At the DFT-HSE06 level, HfMg₄Sc₆Zr [I4/mmm] (-1% biaxial strain in the (001) plane) shows a density of states N(E) averaged over approximately EF ± 0.4 eV of 0.725 states/eV per atom, an E(ε) − E(0) of 1.014 meV/atom and a ⟨σ∥⟩ (tension positive) of -0.603 GPa.
According to rVV10, TaNbRu3Co3 [P-4m2] has a density of states N(E) averaged over approximately EF ± 0.2 eV of 1.114 states/eV per atom.
At the DFT-r2SCAN level, 2H-CuO₂Sc [P6₃/mmc] shows a calculated VBM–CBM gap of 2.62 eV. In experiments on CuO2Sc (phase not stated), the band gap is 3.5 eV.
At the DFT-PBEsol level, C₂GaMo₄Ni [P6̄m2] shows a density of states N(E) averaged over approximately EF ± 0.2 eV of 0.817 states/eV per atom.
According to DFT-PBEsol, HfMg₄O₈Ti [P1̄] has an E_form of -2.98 eV atom⁻¹.
According to DFT-r2SCAN, Ge₂Ni₂Y [P4/nmm] (on the lattice of YPt2Ge2) has a calculated VBM–CBM gap of 0.00 eV.
According to DFT-r2SCAN, FeTa₅ [P4/mmm] has an aggregate shear-wave velocity VS of 2.074 km s⁻¹ and a θD from the mean sound velocity of 270.4 K.
At the DFT-PBEsol level, F₂La₂OSe [R3̄m] (at 8 GPa) shows an electron band mass of 1.33 m0.
At the optB88-vdW level, Hg₃PbTe₄ [Amm2] (remark: doubtful: it includes the strain energy of another functional's geometry) shows an E_form of -0.05 eV atom⁻¹.
According to MACE-MPA-0 (machine-learned potential), S₂Se₂Y₃ [C2/m] has a K0 of 51 GPa.
At the PET-OMAD-S (machine-learned potential) level, As₅BGa₃In [R3m] (at 8 GPa) shows a cell volume per atom of 19.9 Å³/atom.
According to RPA@r2SCAN, Mo₂Se₆W [P6̄m2] has an E_form of -0.69 eV atom⁻¹.
According to optPBE-vdW, Ag₈P₂Sb [C2/m] has a density of states N(E) averaged over approximately EF ± 0.4 eV of 0.245 states/eV per atom.
According to DFT-PBEsol, Bi₂Ge₂O₇ [Fd3̄m] (-1.2% uniaxial strain along [001]) has an electron band mass of 0.57 m0.
At the evGW0@r2SCAN level, C₅₁H₃₃Cl₃O₄S₄ [P1] (at 2 GPa) shows a calculated VBM–CBM gap of 4.79 eV.
At the DFT-PBEsol level, LaPS [Pnma] (-1.5% uniaxial strain along [100]) shows a cell volume per atom of 22.0 Å³/atom.
According to DFT (LDA), GaMgNi₂ [P4/mmm] (remark: doubtful: it includes the strain energy of another functional's geometry) has a configurational energy (Fm3̄m ordering taken as zero) of -1.170 meV/atom.
According to PET-OMat-S (machine-learned potential), WMoIrCu [Pmm2] (remark: without LO-TO splitting) has a highest optical phonon frequency at Γ of 233 1/cm.
At the DFT (LDA) level, CoPd₂Zn [P4mm] shows an orbital moment m_orb of the most strongly magnetic element of 0.088 μ_B.
At the HLE17 level, PbS₃Se₂Zn₄ [R3m] shows an electron band mass of 1.22 m0.
At the DFT-PBEsol level, Ba₂CoNZn [P4/mmm] shows a softest optical mode frequency at q = 0 (negative if unstable) of 31.50 1/cm.
At the optB88-vdW level, Au₅Bi₂CoGa₂ [P3m1] shows a calculated VBM–CBM gap of 0.00 eV.
At the DFT-PBEsol level, SmSeF [P4/nmm] (on the lattice of SmSF) shows a density of states N(E) averaged over approximately EF ± 0.2 eV of 2.996 states/eV per atom, a spin polarisation of the electronic states near the Fermi level of 95.17 % and a largest on-site spin moment of 5.150 μ_B.
According to MACE-MPA-0 (machine-learned potential), C₃Hf₄S [Cmmm] has a cell volume per atom of 13.6 Å³/atom.
At the evGW0@r2SCAN level, Bi₄Pt₄Ti₃ [I4̄2m] (+1% biaxial strain in the (100) plane) shows a calculated VBM–CBM gap of 0.59 eV.
At the vdW-DF2 level, Ca2RuPdZn [Imm2] shows a density of states N(E) averaged over approximately EF ± 0.2 eV of 0.549 states/eV per atom.
At the DFT-HSE06 level, Th3P4-type S₄Sm₃ (on the lattice of La3S4) shows a largest on-site spin moment of 5.304 μ_B.
According to DFT (LDA), C₂GePb [P3m1] (remark: doubtful: it includes the strain energy of another functional's geometry) has an E_form of 1.06 eV atom⁻¹.
At the DFT (LDA) level, CsCdAs3O6 [R3] (remark: doubtful) shows a hole effective mass mh* harmonically averaged over directions of 1.077 m0.
At the MACE-MPA-0+D3(BJ) (machine-learned potential) level, C₄H₄N₈O₂ [P2₁/c] (-1.2% uniaxial strain along [001]) shows a cell volume per atom of 11.0 Å³/atom. Experiment gives unstrained C4H4N8O2 (P21/c) a volume of 10.03 Å³/atom (153 K, diffraction).
According to DFT-r2SCAN, Mo₃V [Fm3̄m] has an a-axis length of 6.222 angstrom, a ρ_calc of 9.342 g cm⁻³, an average distance from each atom to its closest neighbor of 2.694 angstrom, a smallest first-neighbour distance of molybdenum of 2.694 angstrom and a longest Mo bond length in the first coordination shell of 2.694 angstrom.
According to AM05, orthorhombic SnTi₃ (-4.5% biaxial strain in the (001) plane) has a density of states N(E) averaged over approximately EF ± 0.2 eV of 0.914 states/eV per atom, an E(ε) − E(0) of 62.90 meV/atom and a ⟨σ∥⟩ (tension positive) of -13.69 GPa.